- La3Y4Th4 (space group I4/mmm, tetragonal): PBEsol, from the elastic constants longitudinal sound speed of a polycrystal 3.06 km/s, shear sound speed of a polycrystal 1.79 km/s, Debye temperature from the elastic constants 185 K
- Cs2PtKr (space group Fm-3m, cubic): r²SCAN+rVV10 volume 36 Å³ per atom
- Li2CdGeSe4 (space group I-4, tetragonal): HSEsol volume 24 Å³ per atom
- CaTm2Se4 (space group P2/m, monoclinic): r²SCAN+rVV10 (remark: 4f moments left out) magnetic moment 0.0 μB per atom
- cervantite (SbO2): r²SCAN+rVV10 computed least direct gap 2.69 eV; vs observed: band gap = 3.26 eV (powder, UV-vis absorption at room temperature)
- Ba2NiIrO6 (space group Fm-3m, cubic): r²SCAN+U magnetisation 0.00 T, lead of parallel spins over the best other order -2 meV per magnetic atom
- CrAlSi (space group P3_212, trigonal), treated as non-magnetic: r²SCAN volume 13 Å³ per atom
- InAsO4·H2O (space group P-1, triclinic): r²SCAN+rVV10 formation energy -1.5 eV per atom
- modified spinel Co2SiO4: r²SCAN+U formation energy -2.1 eV per atom; vs observed: Co2SiO4 (Pnma): formation enthalpy = -353 kcal/mol (single crystal, 298 K)
- BaGa2GeS6 (space group P1), no spin: r²SCAN+rVV10 volume 23 Å³ per atom
- vacancy-ordered double perovskite Rb2SnBr6 (space group Fm-3m): GW (G0W0 from r²SCAN) computed band gap 3.5 eV
- LaFeAs2 (space group P4/nmm, tetragonal): r²SCAN largest atomic moment 3.06 μB, magnetisation 0.43 T, size of the spin polarisation at Fermi level 36 %, lead of parallel spins over the best other order 2 meV per magnetic atom
- AuTeBr8 (space group P-1): HSE computed least direct gap 1.92 eV
- CoCrO4 (space group I-4, tetragonal): r²SCAN magnetic moment 0.0 μB per atom
- TbN (space group Fm-3m): GGA-PBE (remark: 4f moments left out) magnetic moment 0.0 μB per atom; vs observed: saturation moment per atom = 4.25 μB (low-temperature saturation moment)
- EuGdO2Br (space group C2/m, monoclinic): GGA-PBE density 6.72 g/cm³, energy above competing phases -26 meV/atom, cohesive energy 5.59 eV/atom, states at Fermi level 0.12 per eV per atom
- Lu2Mo3O12 (space group R32): GGA-PBE formation energy -2.5 eV per atom
- Y2Cu3O6 (space group C2/m): r²SCAN volume 12 Å³ per atom
- K2GaCl5 (space group C2/c, monoclinic): r²SCAN+rVV10 density 2.54 g/cm³, energy above competing phases 88 meV/atom, cohesive energy 3.26 eV/atom
- Th2CN (space group I41/amd): r²SCAN shear modulus 89 GPa, Young's modulus 228 GPa
- YCo3B2 (space group P6/mmm, hexagonal), treated as non-magnetic: r²SCAN volume 11 Å³ per atom; vs observed: YCo3B2 (P6/mmm): volume = 11.11 Å³/atom (diffraction)
- RbK2AuSi4 (space group Pmmn, orthorhombic): r²SCAN+rVV10 volume 29 Å³ per atom
- SiPN3 (space group P2_1, monoclinic): G0W0 from r²SCAN, before the exciton computed band gap by G0W0, before the exciton 6.70 eV
- WBO4 (space group I4_1/a, tetragonal): r²SCAN bulk modulus 359 GPa
- MnSbF8 (space group C2, monoclinic): r²SCAN+U+rVV10 volume 13 Å³ per atom
- BeMnSiO4 (space group Cc): r²SCAN+U density 3.39 g/cm³
- NaTl2TaS4 (space group I-42m, tetragonal): GGA-PBE density 5.51 g/cm³, cohesive energy 4.02 eV/atom
- Li2AgIn (space group F-43m): r²SCAN density 5.61 g/cm³, cohesive energy 2.42 eV/atom, states at Fermi level 0.31 per eV per atom
- Ta2S3 (space group P-31m, trigonal): r²SCAN volume 18 Å³ per atom
- Cs2AgMnCl6 (space group I4/mmm, tetragonal): GGA-PBE formation energy -1.4 eV per atom
- CuGaSi2P4 (space group I-42m, tetragonal): r²SCAN+rVV10 magnetic moment 0.0 μB per atom
- Ca4MnTe5 (space group R-3m): r²SCAN density 4.58 g/cm³, energy above competing phases 37 meV/atom, cohesive energy 3.91 eV/atom